[rVV10] C28H24N2O4S4 in P-1, at 1.5 GPa (remark: doubtful: the cell isn't fully relaxed): mean atomic volume = 9.3 A^3/atom [experiment: C28H24N2O4S4 (P-1) at ambient pressure: volume 10.78 Å³/atom (296 K, diffraction)]
[DFT-r2SCAN] InB3P3As in Cm, -1% biaxial strain in the (001) plane: maximum first-shell In–neighbour separation r_max = 2.439 Å, strain component in the direction normal to (001) = 0.963 %
[DFT-r2SCAN] Ba3Ge4 in Immm: average DOS within approximately ±0.2 eV of the Fermi level = 0.489 states/eV per atom
[DFT-PBEsol] TaMn2In in P4/mmm, spins ferromagnetic: mean atomic volume = 14.8 A^3/atom
[DFT-HSE06] CdMg3S4 in Pmm2: calculated lowest direct bandgap = 3.659 eV, median of the energy distribution of optical transitions = 8.070 eV
[PET-OMAD-S (machine-learned potential)] LaSi4C4 in P-6m2 (remark: without LO-TO splitting): highest-frequency Γ mode without LO–TO splitting = 1029 1/cm
[GFN1-xTB (tight binding)] Cu8Ru in I4/mmm: lowest optical phonon frequency at Γ (imaginary shown as negative) = 74.75 1/cm
[v2-sregTM] YPt2Sn2 in I4/mmm: average DOS within approximately ±0.2 eV of the Fermi level = 0.500 states/eV per atom
[DFT-PBEsol] PtIr3Ge2 in P-6m2: heat of formation = -0.06 eV atom⁻¹
[TASK] Mg3ZnIn2P2N8 in P1, on the lattice of Mg3ZnGa2P2N8: calculated band-gap energy = 3.49 eV
[optPBE-vdW] HfTe in P4/nmm, +1.2% biaxial strain in the (001) plane: mean atomic volume = 26.1 A^3/atom
[DFT-r2SCAN] Hf3Zr3CoBi2 in P-62m, -1% biaxial strain in the (0001) plane: average DOS within approximately ±0.2 eV of the Fermi level = 0.731 states/eV per atom, strain energy Es = 2.851 meV per atom, average in-plane stress (tensile positive) = -2.086 GPa
[rev-vdW-DF2] SiH8 in I-4m2: lowest optical phonon frequency at Γ (imaginary shown as negative) = 97.17 1/cm
[DFT-PBEsol] Fe5Co2Pt in R3m, +4.5% biaxial strain in the (0001) plane, other dimensions held: calculated band-gap energy = 0.00 eV
[DFT-HSE06] NaIn3 in Pm-3m: calculated band-gap energy = 0.00 eV
[MACE-MPA-0 (machine-learned potential)] TiMo3 in Immm: heat of formation = -0.14 eV atom⁻¹
[DFT-r2SCAN] MgCu2TiTe4 in Pmm2: calculated band-gap energy = 0.45 eV
[MACE-MPA-0 (machine-learned potential)] BaCa3Ni6Cu2 in R3m: GH = 32.04 GPa, modulus of elasticity (Hill average) = 83.87 GPa, C11 = 122.2 GPa, C12 = 51.79 GPa, C13 = 48.64 GPa, C33 = 116.2 GPa
[PET-OMAD-S (machine-learned potential)] BeMg3S2Se2 in R3m, -2.25% biaxial strain in the (10-10) plane: mean atomic volume = 21.6 A^3/atom
[PET-OMat-S (machine-learned potential)] Mg2SiSe4 in Fd-3m: heat of formation = -0.77 eV atom⁻¹
[DFT-HSE06] MnIrO4 in P2/m, +2% biaxial strain in the (100) plane (remark: doubtful): largest local magnetic moment (spin contribution) = 3.298 μ_B
[PET-OMAD-S (machine-learned potential)] Na3Nb2S11 in C2/c (remark: without LO-TO splitting): highest-frequency Γ mode without LO–TO splitting = 510 1/cm
[DFT-r2SCAN] CuAg5Sn2 in Pm, -1.5% uniaxial strain along [001]: mean atomic volume = 18.0 A^3/atom
[RPA@r2SCAN] V2Re2C3 in C2/m: heat of formation = -0.14 eV atom⁻¹